trigonal Cd3Be3SSe5 (P3m1) ((0001) biaxial strain, ε∥ = -4.5%, ε⊥ = 0) was studied in HSE06@PBE, where its calculated direct band gap equals 1.452 eV.
SnGeO4 (P2/c) (-2.4% biaxial strain in the (100) plane) was studied in DFT-PBEsol, where its calculated direct band gap equals 1.808 eV.
hexagonal GaN (P63/mmc) was studied in GW (G₀W₀@PBE), where its calculated direct band gap equals 2.663 eV. Experiment gives GaN (P63mc) a band gap of 3.39 eV (bulk).
tetragonal SnO2 (P42/nmc) was studied in HSE03, where its calculated direct band gap equals 2.496 eV. In experiments on SnO2 (P42/mnm), the band gap is 3.7 eV (n-type).
cubic perovskite PbSnO3 was studied in LAK, where its calculated direct band gap equals 3.457 eV. In experiments on PbSnO3 (Fd-3m), the band gap is 2.8 eV (powder, UV-vis diffuse reflectance).
rhombohedral In2GaAlO6 (R3) was studied in WC, where its calculated direct band gap equals 1.954 eV.
Within PBE0@PBE, elpasolite Cs2LiLaBr6 (Fm-3m) (remark: doubtful: the result may have an error that comes from the set-up or the analysis) is found to have a calculated direct band gap of 8.119 eV.
Within PBE0@PBE, orthorhombic Si2N2O (Cmc21) (ε_[100] = +2%, uniaxial) is found to have a calculated direct band gap of 7.161 eV.
Within GFN1-xTB (tight binding), orthorhombic WMo3S8 (Pmm2) (-1% (010) biaxial strain) (remark: doubtful: it relaxed to a cell whose proportions differ from the given one's by over 8%) is found to have a calculated direct band gap of 1.371 eV.
cubic BN (F-43m) was studied in DFT-HSE06, where its calculated direct band gap equals 10.45 eV. In experiments on BN (hexagonal (h-BN), P63/mmc), the smallest direct gap is 6.4 eV (film, 300 K, photocurrent spectroscopy).
monoclinic SnGe4SeTe4 (Cm) (+2% (010) biaxial strain) was studied in GLLB-SC, where its calculated direct band gap equals 0.860 eV.
monoclinic Ge4S2SeTe (Pm) ((001) biaxial strain, ε∥ = +3%, ε⊥ = 0) was studied in DFT (LDA), where its calculated direct band gap equals 0.520 eV.
Within rev-vdW-DF2, a free-standing 2D crystal of GaTe is found to have a calculated direct band gap of 1.693 eV.
trigonal Cd3Mg3S4Se2 (P3m1) was studied in HSE06@PBE, where its calculated direct band gap equals 2.062 eV.
Al2SeS (P3m1) (+1.6% biaxial strain in the (0001) plane, other dimensions held) was studied in GW (G₀W₀@PBE), where its calculated direct band gap equals 3.304 eV.
trigonal CaMg2Sb2 (P-3m1) ((0001) biaxial strain, ε∥ = +1.5%, ε⊥ = 0) was studied in HSE06@PBE, where its calculated direct band gap equals 1.750 eV.
Within PBE+U, 2H-AgCoO2 (+1.5% (0001) biaxial strain) is found to have a calculated direct band gap of 1.937 eV.
Within DFT (LDA), demicheleite-(I) (BiSI) (Pnma) is found to have a calculated direct band gap of 1.623 eV. Experiment gives BiSI (Pnma) a smallest direct gap of 1.63 eV (room-temperature photoluminescence peak).
cubic SnTiO3 (Pm-3m) was studied in HSEsol, where its calculated direct band gap equals 2.012 eV.
monoclinic Cs6ZnSnS6 (Cm) ((100) biaxial strain, ε∥ = +2.4%, ε⊥ = 0) was studied in DFT-PBEsol, where its calculated direct band gap equals 1.908 eV.
trigonal W2MoS6 (P3m1) (-3% (0001) biaxial strain) was studied in r2SCAN+D3(BJ), where its calculated direct band gap equals 2.000 eV.
orthorhombic GeO2 (C2221) was studied in PBE0@PBE, where its calculated direct band gap equals 6.213 eV. When GeO2 (rutile, P42/mnm) is measured, the band gap is 4.6 eV.
A free-standing 2D crystal of In2TeSe was studied in PW91, where its calculated direct band gap equals 1.159 eV.
Within r2SCAN+rVV10, SnGeF8 (C2/m) is found to have a calculated direct band gap of 4.455 eV.